{"formula": "half-Heusler LaPtBi", "sg": "No. 216", "xc": "LAK", "enthalpy of formation [eV atom⁻¹]": -1.1}
{"formula": "TiPtSiGe", "sg": "Pmc21", "case": "+4.5% biaxial strain in the (001) plane", "xc": "PBEsol", "remark": "doubtful: it relaxed to a cell whose proportions differ from the given one's by over 8%", "mean atomic volume [Å³ per atom]": 16}
{"formula": "zinc-blende SiGe", "sg": "F-43m", "case": "+1% uniaxial strain along [111]", "xc": "GFN1-xTB (tight binding)", "mean atomic volume [Å³ per atom]": 23}
{"formula": "Pb2TiNbO6", "sg": "P4/mmm", "xc": "SevenNet-0 (machine-learned potential)", "mean atomic volume [Å³ per atom]": 13}
{"formula": "RbF", "sg": "Pm-3m", "xc": "HSE06@PBE", "calculated bandgap energy [eV]": 8.0, "experiment": "RbF (Fm-3m): optical gap = 9.5 eV (lowest absorption peak)"}
{"formula": "MnP-type NiSi", "sg": "Pnma", "case": "at 5 GPa", "xc": "PBEsol", "mean atomic volume [Å³ per atom]": 12, "experiment": "NiSi (Pnma) at ambient pressure: volume = 12.09 Å³/atom (diffraction)"}
{"formula": "Ba3ZrSn2O9", "sg": "No. 123", "case": "-0.5% strain applied along the [001] axis", "xc": "PBEsol", "mean atomic volume [Å³ per atom]": 14}
{"formula": "wurtzite MgO", "case": "external pressure of 6 GPa", "xc": "PBEsol+D3", "m_e* [mₑ]": 0.35}
{"formula": "La3FeAl2O9", "sg": "No. 123", "case": "ε_biax = -2% in the (001) plane", "xc": "PBEsol", "lattice constant a [Å]": 3.697, "c-axis lattice parameter [Å]": 11.56, "mass per unit volume [g/cm^3]": 7.048, "mean NN distance [Å]": 2.014, "minimum distance from La to its nearest neighbors [Å]": 2.614, "d_max from La to its first coordination shell [Å]": 2.679}
{"formula": "SrCaFeBiO6", "sg": "F-43m", "xc": "vdW-DF-cx", "density of electronic states g(E) within roughly 0.2 eV on either side of the Fermi level [states/eV per atom]": 0.262, "spin polarisation of the electronic states near the Fermi level [%]": -81.69, "largest atomic spin magnetic moment [μ_B]": 2.424}
{"formula": "LiGaO2", "sg": "No. 65", "xc": "PBEsol+D3(BJ)", "mean atomic volume [Å³ per atom]": 11, "experiment": "LiGaO2 (Pna21): volume = 10.75 Å³/atom (diffraction)"}
{"formula": "B1 LiCl", "case": "-1% strain applied along the [111] axis", "xc": "PBE", "mean atomic volume [Å³ per atom]": 17, "experiment": "unstrained LiCl (Fm-3m): volume = 17.00 Å³/atom (diffraction)"}
{"formula": "CoPtNi", "sg": "No. 156", "case": "+1.5% strain applied along the [11-20] axis", "xc": "EAM (force field)", "energy relative to the unstrained structure [meV per atom]": 1.273, "longitudinal stress in uniaxial tension (+) or compression (−) [GPa]": 2.196}
{"formula": "RuO4", "sg": "No. 15", "xc": "HSE06", "calculated lowest direct bandgap [eV]": 3.533}
{"formula": "TiSeTe", "case": "sheet", "xc": "HSE06", "remark": "doubtful", "conduction band minimum below the vacuum level [eV]": 4.9}
{"formula": "ReRu", "sg": "No. 221", "xc": "SevenNet-l3i5 (machine-learned potential)", "ΔE relative to P-3m1 [meV per atom]": 244.5}